First-principles data

Crystal & Space group & Case & Functional & Remark & Result & experiment \\
\hline
Y$_4$SnBi$_2$ & #122 & Pb-on-Sn substitution (PbSn), site fraction 1/4 & DFT (r2SCAN) & - & density of electronic states g(E) within roughly 0.4 eV on either side of the Fermi level 0.867 states/eV per atom & - \\
Ti$_2$ZnAl$_3$ & #65 & - & DFT (r2SCAN) & - & formation enthalpy -0.44 eV/atom & - \\
GeSe & #166 & nanosheet, N = 2 layers & MVS & - & m$_e$* 0.31 m_e & - \\
Ti4Al3 & P63/m & (0001) surface, 9.0 Å film & DFT (r2SCAN) & - & vacuum work function 4.36 eV & - \\
TaH$_2$ & #225 & (111) slab, 20.8 Å thick layer & r2SCAN+SOC & - & specific surface energy 1.02 J/m2 & - \\
SrPd$_2$Si$_2$ & #139 & (100) slab, 10.7 Å thick layer & SevenNet-l3i5 (machine-learned potential) & - & specific surface energy 0.79 J/m2 & - \\
HgZnSe$_2$ & #8 & - & HISS & - & m$_e$* 0.09 m_e & - \\
Ta2Al & I41/amd & - & hybrid DFT (HSE06) & - & calculated bandgap 0.00 eV & Ta2Al (P42/mnm): band gap = 0 eV (metallic, no gap) \\
Zr$_2$Co$_2$Al & #71 & - & SevenNet-l3i5 (machine-learned potential) & without LO-TO splitting & highest optical phonon frequency at Γ 309 1/cm & - \\
SrMg4Ag2 & P42/mnm & - & DFT (r2SCAN) & - & formation enthalpy -0.21 eV/atom & - \\
ScInMn$_2$O$_6$ & #146 & Ge-on-In substitution (GeIn), site fraction 1/4 & hybrid DFT (HSE06) & doubtful & calculated largest gap near E$_F$ 1.048 eV & - \\
SrPtCuAl₅ intermetallic & Imm2 & (010) facet, 7.3 Å thick film & DFT-PBEsol & - & vacuum work function 3.90 eV & - \\
ZrTi$_2$In$_5$ & #139 & neutral Zr antisite on the In site (ZrIn) (next to 6 In, 4 Ti and 2 Zr), 32-atom cell, chemical potentials of the pure elements & PET-MAD-S 1.6 (machine-learned potential) & - & formation enthalpy 0.35 eV & - \\
La$_2$NiCuGe$_4$ & #5 & Si-on-Ge substitution (SiGe) (site 2 of 4), site fraction 1/16 & DFT (r2SCAN) & - & density of electronic states g(E) within roughly 0.4 eV on either side of the Fermi level 0.335 states/eV per atom & - \\
YNiIn & P-62m & - & DFT (r2SCAN) & - & formation enthalpy -0.56 eV/atom & - \\
MgZrNi$_2$Bi$_2$ & #122 & (110) slab, 6.6 Å thick layer & DFT (LDA) & doubtful: it includes the strain energy of another functional's geometry & specific surface energy 1.39 J/m2 & - \\
cubic double perovskite Cs$_2$KInCl$_6$ & - & (110) slab, 7.7 Å thick layer & PBEsol+D3(BJ) & - & EA 2.81 eV & - \\
MnFe$_2$Ni & #156 & neutral Fe antisite on the Ni site (FeNi), 36-atom supercell & DFT (r2SCAN) & - & total spin moment m$_s$ of the cell 93 μ_B; largest local spin magnetic moment μ$_{spin}$ 3.634 μ_B & - \\
Ta3TiC3Si & Cm & (010) surface, 4.6 Å film & hybrid DFT (HSE06) & - & calculated bandgap 0.00 eV & - \\
Ta$_3$Nb$_2$V$_2$N$_7$ & #156 & Bi-on-Ta substitution (Bi$_\text{Ta}$) (site 3 of 3), 16.7% Bi-doped & DFT-PBEsol & - & calculated E$_{LUMO}$ − E$_{HOMO}$ 0.000 eV & - \\
Ti$_2$WPd$_3$Ge$_3$ & #38 & neutral Pd vacancy (VPd) (site 1 of 2), 36-atom cell, chemical potentials of the pure elements & hybrid DFT (HSE06) & doubtful: it includes the strain energy of another functional's geometry & formation enthalpy 1.57 eV & - \\
Ti2Pt3Zn2 & R-3m & - & DFT (LDA) & doubtful: it includes the strain energy of another functional's geometry & formation enthalpy -0.66 eV/atom & - \\
BaP$_2$O$_4$H$_4$ & #68 & - & r2SCAN+D3(BJ) & - & a 6.271 angstrom; lattice parameter b 15.04 angstrom; c 6.135 angstrom & a = 6.239, b = 15.584, c = 6.173 Å (296 K, diffraction, on the paper's own axes) \\
Mg$_2$Pd$_3$As$_2$ & #12 & - & DFT (r2SCAN) & - & volume 16.9 Å³/atom & - \\